| Compound | Symmetry | System | Method | Remark | Result | observed |
|---|---|---|---|---|---|---|
| Al₅As₂Sb₃ | #160 | - | GW (G₀W₀@HSE06) | - | calculated smallest direct gap 1.679 eV | - |
| PtRhAl2 | I-4m2 | - | PBEsol | - | lowest optical phonon at the zone centre (negative if imaginary) 110.4 cm⁻¹ | - |
| In₂AlP₂As | #119 | - | PET-OMat-S (machine-learned potential) | without LO-TO splitting | top optical phonon 386 cm-1 | - |
| ZrRh₂Li | #123 | sheared by +3.6% between the [110] and [001] axes | HSE12 | without LO-TO splitting | top optical phonon 455 cm-1 | - |
| CsRbSn₂Br₆ | #155 | - | LDA | doubtful: the cell and its end members may not have kept one structure | energy of mixing from CsSnBr3 and RbSnBr3 in the R-3c structure 1.204 meV/atom | - |
| Mg₂CdZnSe₃S | #8 | - | PBEsol | - | mean electron mass 0.15 m_e | - |
| ZrTi3Pd2 | Amm2 | - | PET-OMat-S (machine-learned potential) | - | shear modulus (Hill average) 43.60 GPa; Young's modulus (Hill average) 117.3 GPa; highest zone-centre vibration of the computed cell 280.6 cm⁻¹; energy of mixing from Zr2Pd and Ti2Pd in the I4/mmm structure 21.52 meV/atom; Poisson's ratio (Hill average) 0.346; longitudinal speed of sound in a polycrystal 5.072 km/s | - |
| MoAsP | #12 | - | PBEsol | - | elastic Debye temperature 495.5 K | - |
| beta-Ga₂O₃ | - | -2% (001) biaxial strain | PBEsol | - | lowest optical phonon at the zone centre (negative if imaginary) 105.3 cm⁻¹; mean electronic relative permittivity 4.154; long-wavelength refractive index (mean over directions) 2.038 | unstrained Ga2O3 (C2/m): electronic permittivity = 3.72 (square of refractive index), refractive index = 1.93 |
| TaWMoAs₃ | #146 | lattice parameters set to TaWMoP₃ values | HISS+SOC | - | calculated band gap 0.00 eV | - |
| NaGaGeSe₄ | #82 | - | vdW-DF3-opt2 | - | volume 27.1 Å³/atom | - |
| SrAlF6 | Fm-3m | - | HSE06 | - | bulk modulus 50 GPa | - |
| MgHfIr₂ | #225 | - | LDA | - | volume 15.4 Å³/atom | - |
| CdAlAsSe | #160 | - | PBEsol | - | energy of formation -0.49 eV/atom | - |
| BaSrTiSe4 | P21/m | - | r²SCAN+SOC | - | mean electron mass 1.40 m_e | - |
| MgZn₂O₃ | #139 | - | v2-sregTM | - | calculated band gap 1.75 eV | MgZn2O3 (alloy, P63mc): band gap = 3.99 eV (film, optical transmission) |
| Cd₂PbS₂Te | #156 | - | PET-OMat-S (machine-learned potential) | - | energy of formation -0.47 eV/atom | - |
| HfV₃S₃Se₅ | #156 | - | rVV10 | - | elastic constant C13 15.89 GPa; elastic constant C33 45.54 GPa; elastic constant C44 13.29 GPa; largest spin moment on one atom 1.143 μB; Poisson's ratio (Hill average) 0.256 | - |
| Cs₂SCl₄IBr | #107 | - | PBEsol | - | transverse speed of sound in a polycrystal 1.280 km/s; elastic Debye temperature 134.5 K | - |
| TaTiC₂ | #59 | - | r2SCAN | - | phonon-limited resistivity at 300 K 15.9 μΩ cm | - |
| Sc₃Co₆In₂Ga | #12 | - | PET-OMat-S (machine-learned potential) | - | volume 14.5 Å³/atom | - |
| LaAu₂ZnGa | #119 | - | HSE06 | - | density of states within about 0.2 eV of the Fermi level 0.536 states/eV per atom | - |
| Au6Sb3TeSe2 | Cm | - | PBEsol | - | volume 22.0 Å³/atom | - |
| Zr3C2S | P63/mmc | - | PBEsol | - | phonon-limited resistivity at 300 K 18.0 μΩ cm | - |